{"compound": "In3Al3N2As4", "space_group": "P3m1, trigonal", "method": "rMS-RPBEl", "density of states within about 0.4 eV of the Fermi level [states/eV per atom]": 0.093}
{"compound": "copper germanium sulfide", "space_group": "Imm2, orthorhombic", "method": "HSE06", "remark": "doubtful", "computed smallest direct gap [eV]": 0.654, "observed": "Cu2GeS3 (Cc): band gap 1.59 eV (exciton photoluminescence)"}
{"compound": "barium orthogermanate", "space_group": "I4/mmm, tetragonal", "system": "at the lattice parameters of Ba2SnO4", "method": "PBEsol", "lowest optical phonon at the zone centre (negative if imaginary) [cm⁻¹]": -175.4, "mean electronic relative permittivity": 4.542, "long-wavelength refractive index (mean over directions)": 2.131, "birefringence (extraordinary less ordinary index)": -0.086, "observed": "unstrained Ba2GeO4 (orthorhombic, Pnma): refractive index 1.87 (at 589 nm, greatest principal value)"}
{"compound": "In2Al2P3As", "space_group": "R3m", "system": "+1.5% biaxial strain in the (0001) plane", "method": "HSE06", "computed band gap [eV]": 1.61}
{"compound": "CaAuSi", "space_group": "P4/nmm", "method": "MACE-MPA-0 (machine-learned potential)", "bulk modulus [GPa]": 67}
{"compound": "WMo", "space_group": "Cmme", "method": "PBEsol", "bulk modulus [GPa]": 302}
{"compound": "Hg2Zn3Se4Te", "space_group": "R3m, rhombohedral", "method": "PBEsol", "lowest optical phonon at the zone centre (negative if imaginary) [cm⁻¹]": 19.18}
{"compound": "Cs2Pd3Se4", "space_group": "Fmmm", "method": "rev-vdW-DF2", "formation energy [eV per atom]": -0.72}
{"compound": "ZrPtS3Te", "space_group": "P3m1, trigonal", "system": "(0001) plane strained biaxially by +0.5%", "method": "r2SCAN+D3(BJ)", "lowest optical phonon at the zone centre (negative if imaginary) [cm⁻¹]": 28.28}
{"compound": "Mg4CuAg3Al4", "space_group": "P2/m, monoclinic", "method": "SevenNet-0 (machine-learned potential)", "formation energy [eV per atom]": -0.17}
{"compound": "Ti4Al", "space_group": "I4/m", "method": "r2SCAN+D3(BJ)", "volume [Å³ per atom]": 16.5}
{"compound": "Nb8Ga", "space_group": "Fmmm, orthorhombic", "method": "r2SCAN+D3(BJ)", "formation energy [eV per atom]": -0.06}
{"compound": "ZnHg3S4", "space_group": "R3m", "method": "PBEsol+SOC", "computed band gap [eV]": 0.00}
{"compound": "CsNaPdH2", "space_group": "I4mm, tetragonal", "method": "r²SCAN", "volume [Å³ per atom]": 22.6}
{"compound": "Ti2Mo", "space_group": "I4/mmm, tetragonal", "method": "PET-OMat-S (machine-learned potential)", "formation energy [eV per atom]": -0.06}
{"compound": "Al5P2AsSb2", "space_group": "R3m, rhombohedral", "method": "HSE06", "computed band gap [eV]": 1.11}
{"compound": "MgCdZn3S5", "space_group": "R3m, rhombohedral", "method": "r2SCAN+D3(BJ)", "computed smallest direct gap [eV]": 2.309}
{"compound": "Cd2Sn3O8", "space_group": "C2/m, monoclinic", "method": "LDA", "volume [Å³ per atom]": 13.3}
{"compound": "AuGaSe2", "space_group": "I-42d, tetragonal", "method": "PBEsol", "volume [Å³ per atom]": 24.2}
{"compound": "N2Se3O2", "space_group": "C2/c, monoclinic", "method": "rVV10", "shear modulus (Hill average) [GPa]": 9.86, "Young's modulus (Hill average) [GPa]": 25.51, "Poisson's ratio (Hill average)": 0.293}
{"compound": "Ta3ZrVN5", "space_group": "P3m1, trigonal", "method": "HISS", "computed band gap [eV]": 0.00}
{"compound": "BaSrAg2Ge6", "space_group": "Amm2, orthorhombic", "method": "r²SCAN", "density [g/cm³]": 6.471, "mean distance to the nearest neighbour [Å]": 2.793, "lattice constant c [Å]": 10.49, "mean distance from Sr to its 18 nearest neighbours [Å]": 3.556, "mean distance from Ba to its 18 nearest neighbours [Å]": 3.564}
{"compound": "Ni5AuSn6", "space_group": "R-3, rhombohedral", "method": "HSE06", "density of states within about 0.4 eV of the Fermi level [states/eV per atom]": 0.363}
{"compound": "HfNb3C4", "space_group": "Cmmm, orthorhombic", "method": "HSE06", "volume [Å³ per atom]": 11.3}
{"compound": "SnSi3CGe3", "space_group": "Amm2", "method": "HSE06", "volume [Å³ per atom]": 18.7}
{"compound": "TlGaSSe", "space_group": "C2/m, monoclinic", "method": "DD-r2SCANH", "computed band gap [eV]": 0.96}
{"compound": "Cd5S3Se2", "space_group": "R3m, rhombohedral", "method": "PET-MAD-S 1.6 (machine-learned potential)", "volume [Å³ per atom]": 26.7}
{"compound": "RbMgBiCl6", "space_group": "P312", "method": "r²SCAN", "formation energy [eV per atom]": -1.77}
{"compound": "AlBAsSb", "space_group": "Pmm2, orthorhombic", "method": "PET-MAD-S 1.6 (machine-learned potential)", "remark": "without LO-TO splitting", "highest zone-center phonon [cm⁻¹]": 564}
{"compound": "TiTaNb2Mo4", "space_group": "R-3m, rhombohedral", "method": "PBEsol", "bulk modulus [GPa]": 223}
{"compound": "GaAsTe2", "space_group": "R-3m, rhombohedral", "method": "r²SCAN", "density of states within about 0.2 eV of the Fermi level [states/eV per atom]": 0.184, "mean Fermi velocity [10⁵ m/s]": 5.463}
{"compound": "In2Ga2N3As", "space_group": "Pmm2, orthorhombic", "method": "LDA", "density of states within about 0.2 eV of the Fermi level [states/eV per atom]": 0.111}